{"formula": "hafnium tantalum carbide (HfTaC2)", "sg": "P4/mmm", "xc": "PBE", "heat of formation [eV atom⁻¹]": -0.83}
{"formula": "wurtzite AlSb", "sg": "P63mc", "xc": "HSE06@PBE", "theoretical band gap Eg [eV]": 1.50, "measured": "AlSb (phase not stated): band gap 1.6 eV (indirect, approximate absorption edge, optical absorption)"}
{"formula": "hafnium platinum nickel silicide (Hf2PtNiSi2)", "sg": "P2_1/m", "case": "same cell size and shape as Ti2PtNiSi2", "xc": "PBE", "density of states within about 0.4 eV of the Fermi energy [states/eV per atom]": 0.311}
{"formula": "cobalt zirconium oxide (CoZrO3)", "sg": "R3c", "xc": "PBE", "electron effective mass [m_0]": 4.97}
{"formula": "Sr4MoFe3O12", "sg": "P4/mmm", "xc": "PBE", "theoretical band gap Eg [eV]": 0.00}
{"formula": "ordered MoS1.5Te0.5", "sg": "Imm2", "case": "uniaxially strained by -0.8% along [100]", "xc": "LDA", "remark": "doubtful: the gap is so narrow that the bands may be inverted", "harmonic mean of the directional hole effective masses [m_0]": 1.666}
{"formula": "rhenium molybdenum oxide (ReMoO6)", "sg": "P4/mmm", "case": "under biaxial strain of -2% in the (001) plane", "xc": "PET-MAD-S 1.6 (machine-learned potential)", "E(ε) − E(0) [meV atom⁻¹]": 23.14, "half-trace of the in-plane stress tensor (compression negative) [GPa]": -14.77}
{"formula": "PbGeCSi", "sg": "R3m", "case": "at 16 GPa", "xc": "SevenNet-l3i5 (machine-learned potential)", "volume per atom [Å³ per atom]": 15.7}
{"formula": "AlBNP", "sg": "P3m1", "xc": "LAK", "heat of formation [eV atom⁻¹]": -0.86}
{"formula": "Ge2SiC", "sg": "Cm", "case": "uniaxially strained by +4.5% along [001]", "xc": "PBEsol", "volume per atom [Å³ per atom]": 16.3}
{"formula": "titanium dioxide-II", "sg": "Pbcn", "case": "uniaxial ε_[001] = +1%, ε⊥ = 0", "xc": "Buckingham (force field)", "remark": "without LO-TO splitting", "top zone-centre optical mode [1/cm]": 833, "measured": "unstrained TiO2 (rutile, P42/mnm): highest zone-centre phonon 826 cm⁻¹ (Raman)"}
{"formula": "potassium barium hydride (KBaH3)", "sg": "Pm-3m", "xc": "SevenNet-0 (machine-learned potential)", "remark": "without LO-TO splitting", "top zone-centre optical mode [1/cm]": 1066}
{"formula": "ordered Mg0.5Zn0.5Te", "sg": "R-3m", "xc": "LDA", "Fermi-surface average of vF [10⁵ m/s]": 4.513}
{"formula": "ilmenite-type LiAsO3", "sg": "R-3", "case": "+0.8% biaxial strain in the (0001) plane", "xc": "PBEsol", "volume per atom [Å³ per atom]": 9.8, "measured": "unstrained LiAsO3 (R-3): volume 9.48 Å³/atom (diffraction)"}
{"formula": "ordered MoS1.5Se0.5", "case": "two-dimensional crystal", "xc": "PBE0@PBE", "theoretical band gap Eg [eV]": 2.89}
{"formula": "gadolinium cobalt tin germanide (GdCo2SnGe)", "sg": "I4mm", "xc": "PET-OMat-S (machine-learned potential)", "heat of formation [eV atom⁻¹]": -0.43}